DFT results

Cu6TaVSe8 in P-4m2, biaxially strained by +2% in the (001) plane, cell otherwise fixed / GGA-PBEsol / calculated band gap 0.90 eV
Ga2SeS in P63mc, -0.5% biaxial strain in the (0001) plane / HSE06@PBE / calculated band gap 2.10 eV
La4MgOS6 in P63mc / GGA-PBE / calculated band gap 2.74 eV
PtSnWSe6 in P3m1, at 2 GPa / rev-vdW-DF2 / calculated band gap 0.00 eV
Rb4PtPdC4 in P-3m1, biaxially strained by -3% in the (0001) plane / PBE0@PBE / calculated band gap 3.17 eV
CaPb2Bi2 in P-3m1 / GGA-PBEsol / calculated band gap 0.00 eV
WSSe in P-3m1, -1.2% strain applied along the [1-100] axis / LDA / calculated band gap 0.65 eV [measured: WSSe (P3m1): optical gap 1.89 eV (film, 1 layer, 4 K, reflectance contrast and photoluminescence)]
ordered In0.5Ga0.5P0.5As0.5 in P3m1 / HSE03 / calculated band gap 0.49 eV
Cd6PAs3 in R-3m / HSEsol / calculated band gap 0.00 eV
GeSi2N4 in Pm, at 10 GPa / HSE06@PBE / calculated band gap 5.45 eV
ordered HfS0.5Se1.5, sheet, +1.5% in-plane biaxial strain / HSE06@PBE / calculated band gap 1.68 eV
MnMoP2 in P-3m1 / GGA-PBEsol / calculated band gap 0.00 eV
AlPS4 in P-42c, +2.4% biaxial strain in the (001) plane / HSE06 / calculated band gap 3.57 eV
ordered InP0.25As0.75 in Cm / HSE03 / calculated band gap 0.22 eV
ordered Ba0.5Ca0.5F2 in P4/mmm, biaxially strained by +3% in the (001) plane, cell otherwise fixed / r²SCAN / calculated band gap 6.72 eV
ordered Ga0.75Al0.25Sb0.25As0.75 in Cm / GGA-PBE (remark: doubtful: the gap is so narrow that the bands may be crossed or inverted) / calculated band gap 0.12 eV